Nb3Se5Cl7 (P21/m, #11) was studied in r2SCANh, where its calculated bandgap energy equals 2.08 eV. In experiments on Nb3Se5Cl7 (P21/m), the band gap is 1.49 eV (monoclinic, 300 K). PrFe4P12 (Im-3) was studied in revTPSS, where its bulk modulus B0 equals 167 GPa. Within DFT-r2SCAN, zircon GdVO4 is found to have a calculated Eg^dir of 3.37 eV. Within r2SCAN with independent particles and G0W0's gap, gamma-CuBr (F-43m) (on the r2SCAN structure) is found to have an electronic dielectric constant of 4.68. Measurements on it find an electronic permittivity of 4.08 (zincblende). Within B3LYP, spinel ZnCr2S4 (Fd-3m, #227) is found to have a Cr spin moment of 2.84 μB. Within RPA, GdPd (Cmcm, #63) (geometry: r2SCAN) is found to have a formation energy of -0.88 eV per atom. Experimentally, it has a formation enthalpy of -165.2 kJ/mol (powder, direct synthesis calorimetry). Within PBE0, MnNb2O6 (Pbcn, #60) is found to have a Mn spin moment of 4.24 μB. Within r2SCAN+D3, antifluorite K2O (Fm-3m) is found to have a lattice parameter along the a axis of 6.312 Å. Experimentally, K2O (Fm-3m) has a = 6.436 Å (anti-fluorite, 298 K). Within r2SCAN+D4, alpha-AgGaO2 is found to have a cell volume per atom of 11.8 A^3/atom. In the lab, AgGaO2 (Pna21) shows a volume of 13.59 Å³/atom (293 K, diffraction). GdPdBi (F-43m, #216) was studied in revPBE+D3, where its Gd spin moment equals 6.96 μB. Within B3LYP, Li2ZnSnSe4 (Pc, #7) is found to have a formation energy of -0.99 eV per atom. Within r2SCAN+D3, topaz-OH (Al2SiO4(OH)2) (Pnma, #62) is found to have a formation energy of -2.65 eV per atom.